Computed values

We ran HSE on tetragonal Cs3Cu2AlSn2S8 [P422] and found that its calculated least direct gap is 2.67 eV, its density is 3.54 g/cm³ and its energy above competing phases is 23 meV/atom.

When triclinic KH11C6O2 [P-1] is calculated with HSE06+D3, the calculated least direct gap is 6.54 eV, the density is 1.34 g/cm³ and the energy above competing phases is 45 meV/atom.

When cubic GaAl3Sb4 [P-43m] is calculated with HSE, the calculated least direct gap is 1.34 eV and the calculated band gap with spin-orbit coupling is 0.90 eV.

When monoclinic CdGe3O7 [C2] is calculated with HSE, the calculated least direct gap is 3.95 eV, the calculated band gap with spin-orbit coupling is 3.82 eV, the density is 5.69 g/cm³ and the energy above competing phases is 49 meV/atom.

We ran HSE on orthorhombic Li2CdSiSe4 [Pnma] and found that its calculated least direct gap is 2.86 eV and its calculated band gap with spin-orbit coupling is 2.84 eV.

We ran HSE on monoclinic BaSr(O2)2 [C2/m] and found that its calculated least direct gap is 4.08 eV and its calculated band gap with spin-orbit coupling is 4.07 eV.

When Ba4ZrS6 [R-3c] is calculated with HSE, the calculated least direct gap is 2.88 eV.

We ran HSE on orthorhombic germanium monosulfide [Pnma] and found that its calculated least direct gap is 0.77 eV and its calculated band gap with spin-orbit coupling is 0.49 eV. When it is measured, the smallest direct gap is 1.6 eV (single crystal, room-temperature absorption) and the band gap is 1.59 eV (single crystal, room-temperature absorption).

We ran HSE on Zn2GaO2(BO3) [Pbam] and found that its calculated least direct gap is 4.52 eV.

When rhombohedral SrLaGaTiO6 [R3] is calculated with HSE, the calculated least direct gap is 4.97 eV and the calculated band gap with spin-orbit coupling is 4.96 eV.

We ran r²SCAN+rVV10 on rhombohedral Ru4Te7Se [R3] and found that its calculated least direct gap is 0.50 eV.

When Zn2Si3O8 [P4332] is calculated with r²SCAN, the calculated least direct gap is 4.89 eV.

We ran HSE on monoclinic Ag2In2GeSe6 [Cc] and found that its calculated least direct gap is 1.36 eV and its calculated band gap with spin-orbit coupling is 1.34 eV. Experimentally, it has a band gap of 1.55 eV (300 K, optical absorption edge) and an optical gap of 1.59 eV (single crystal, 200 K).

We ran r²SCANh on rhombohedral KMoO2 [R-3m] and found that its calculated least direct gap is 2.83 eV, its calculated band gap with spin-orbit coupling is 2.80 eV, its density is 5.19 g/cm³ and its energy above competing phases is 188 meV/atom.

We ran HSE on Ac2MgO4 [I4/mmm] and found that its calculated least direct gap is 4.04 eV and its calculated band gap with spin-orbit coupling is 3.83 eV.

When orthorhombic Ni3In2Si3O12 [Pnma] is calculated with HSE, the calculated least direct gap is 4.60 eV.

We ran r²SCAN on rhombohedral DyCuS2 [R-3m] (remark: 4f levels left out) and found that its calculated least direct gap is 2.54 eV.

When CsAg2I3 [Cmcm] is calculated with HSE, the calculated least direct gap is 3.31 eV and the calculated band gap with spin-orbit coupling is 3.04 eV.

When orthorhombic CdIn2SnN4 [Pmc21] is calculated with HSE, the calculated least direct gap is 0.65 eV and the calculated band gap with spin-orbit coupling is 0.65 eV.

When tetragonal Ba2CuMgO2SeF [P4/nmm] is calculated with HSE06+D3, the calculated least direct gap is 2.73 eV, the calculated band gap with spin-orbit coupling is 2.63 eV, the density is 6.11 g/cm³ and the energy above competing phases is 36 meV/atom.

We ran HSE on cubic CdSe (cadmium selenide) [Pa-3] and found that its calculated least direct gap is 0.84 eV and its calculated band gap with spin-orbit coupling is 0.72 eV. Experiment gives CdSe (P63mc) a band gap of 1.7 eV (bulk). Experiment gives CdSe (phase not stated) a band gap of 1.7 eV (bulk macrocrystals).

When orthorhombic Ba3ZnO4 [Pmc21] is calculated with HSE, the calculated least direct gap is 3.25 eV.

We ran HSE on tetragonal NdGaN2 [I-42d] (remark: 4f levels left out) and found that its calculated least direct gap is 3.13 eV and its calculated band gap with spin-orbit coupling is 2.89 eV.

We ran HSE on rhombohedral Ga2Mo3O12 (gallium molybdate) [R-3] and found that its calculated least direct gap is 5.22 eV.